Q: What does r2SCAN+rVV10 give for Sr3Nb2O8 (space group R-3m)?
A: The formation enthalpy is -3.18 eV/atom.

Q: What does r2SCAN+U+rVV10 give for orthorhombic B2O6W (space group P21212, No. 18)?
A: The magnetic moment per atom is 0.00 Bohr magnetons per atom.

Experiment gives MnS (F-43m) a volume of 21.95 Å³/atom (diffraction).
Q: What does HSE06 hybrid DFT give for β-manganese sulfide?
A: The average volume per atom is 22.1 A^3/atom.

Task: estimate the r2SCAN+U, with Tb³⁺ and U = 5 eV result for orthorhombic Cl2CsTbTe (space group Pnma, No. 62) (U: 5, valence: 3).
Answer: top of the occupied 4f states (r2SCAN+U) -3.4 eV and energy position of the first unoccupied 4f state from r²SCAN+U 2.8 eV

Task: estimate the r2SCAN meta-GGA result for the (1 1 4) surface of tetragonal Cu2MgSi2 (space group I4/mmm, No. 139).
Answer: workfunction 4.62 eV

Q: What does r2SCAN meta-GGA give for triclinic CuIn4Nb5O20 (space group P-1, No. 2) (remark: the magnetic order is undecided)?
A: The site magnetic moment (max.) is 1.03 μB, the Js is 0.07 T and the ferromagnetic stabilization energy relative to the lowest competing magnetic order is 0.0 meV per magnetic atom.

Q: What does r2SCAN meta-GGA give for hexagonal MgMoN2 (space group P-6m2, No. 187)?
A: The magnetic moment per atom is 0.00 Bohr magnetons per atom.

Q: What does r2SCAN meta-GGA give for tetragonal In7MoP16Sn4Zn4 (space group P-4, No. 81)?
A: The formation enthalpy is -0.26 eV/atom.

Q: What does HSE06 hybrid DFT give for rhombohedral B6O18SnSr7 (space group R-3, No. 148)?
A: The formation enthalpy is -2.81 eV/atom.

Q: What does r2SCAN meta-GGA give for the (01-12) surface of rhombohedral MoW7 (space group R-3m, No. 166)?
A: The r2SCAN energy change on adsorption of H2O without dissociation is -0.67 eV.

Q: What does r2SCAN meta-GGA give for the (1 1 0) surface of cubic AlCuPd2 (space group Fm-3m, No. 225)?
A: The workfunction is 4.80 eV.

Task: estimate the r2SCAN meta-GGA result for rhombohedral CuO24Sc15 (space group R-3, No. 148) (remark: the magnetic order is undecided).
Answer: site magnetic moment (max.) 1.00 μB and Js 0.05 T

Task: estimate the r2SCAN+rVV10 result for rhombohedral BeTe2Zn (space group R3m, No. 160).
Answer: magnetic moment per atom 0.00 Bohr magnetons per atom

Task: estimate the r2SCAN+U result for tetragonal BaKNiO6U (space group P4/nmm, No. 129).
Answer: bulk modulus B 111 GPa

Q: What does G0W0 with the Wannier-Mott model (from r2SCAN) give for monoclinic Ac2HfMgS6 (space group P21/c, No. 14) (remark: estimated for the indirect exciton, with the direct one at 3.50 eV, and with the binding by the Wannier-Mott model)?
A: The calculated optical band gap (G0W0-BSE) is 3.33 eV.

Q: What does r2SCAN+rVV10 give for monoclinic Ga31Sb16Sn8Te8W (space group Cm, No. 8)?
A: The average volume per atom is 29.0 A^3/atom.

Q: What does r2SCAN meta-GGA give for monoclinic AsNbO5 (space group P21/c, No. 14)?
A: The density ρ is 4.29 g/cm³ and the crystal binding energy relative to isolated atoms is 5.47 eV/atom.

Task: estimate the HSE06 hybrid DFT result for Cu6SnWSe8 (space group F-43m).
Answer: calculated band-gap energy 1.07 eV

Q: What does G0W0 from r2SCAN (with r2SCAN's spin-orbit coupling added) give for hexagonal As2Mg4Te3Zn2 (space group P63/mmc, No. 194)?
A: The calculated G0W0+SOC direct band gap is 1.72 eV and the calculated Eg,dir − Eg (G0W0+SOC) is 0.26 eV.

Task: estimate the r2SCAN meta-GGA result for hexagonal Hf2ReV3 (space group P63/mmc, No. 194).
Answer: modulus of elasticity in shear 46 GPa

Task: estimate the HSE06 hybrid DFT result for rhombohedral Ag3Cs9I6Sb2 (space group R-3m, No. 166).
Answer: calculated direct gap Eg^dir 2.47 eV and calculated band gap with SOC 1.96 eV

Q: What does r2SCAN meta-GGA give for Fe2AlB2 (space group P4/mbm)?
A: The formation enthalpy is -0.30 eV/atom.

Task: estimate the r2SCAN meta-GGA result for Tm3NiAl3Si2 (space group P-62m).
Answer: formation enthalpy -0.79 eV/atom

Q: What does r2SCAN meta-GGA give for α′-Ag3In (space group Pm-3m)?
A: The magnetic moment per atom is 0.00 Bohr magnetons per atom.

Task: estimate the HSE06, as a correction to r2SCAN result for the (1 0 0) surface of orthorhombic Al3N4Sc (space group Amm2, No. 38) (remark: from the mean of two faces 2.0 eV apart).
Answer: electron affinity χ calculated with HSE06 1.66 eV and HSE06 ionization potential of the most stable surface 5.81 eV

Task: estimate the r2SCAN meta-GGA result for tetragonal AlIr2Zn2 (space group I4/mmm, No. 139).
Answer: magnetic moment per atom 0.00 Bohr magnetons per atom

Task: estimate the HSE06 hybrid DFT result for LuO3Pr perovskite (remark: 4f levels left out).
Answer: calculated direct gap Eg^dir 6.22 eV

Task: estimate the HSE06 hybrid DFT result for monoclinic Cs2SSe4Zn2Zr (space group C2/m, No. 12).
Answer: calculated band-gap energy 1.42 eV

Q: What does r2SCAN meta-GGA give for trigonal Cu6NiSn2 (space group P3m1, No. 156)?
A: The average volume per atom is 13.5 A^3/atom.

Experimentally, OsSbS (P21/c) has a band gap of 1.2 eV (thermal gap, from data above 700 K, resistivity vs temperature).
Task: estimate the DD-RSH-CAM with spin-orbit coupling result for OsSbS (space group Pbca).
Answer: calculated band-gap energy 1.22 eV

Task: estimate the r2SCAN meta-GGA result for Li2Mg2Hf3N6 (space group R-3m).
Answer: calculated band-gap energy 1.80 eV

Task: estimate the r2SCAN meta-GGA result for the (0001) surface of Sn3Si2O(PO4)6 (space group R-3) (remark: may be polar).
Answer: surface energy σ 1.05 J/m²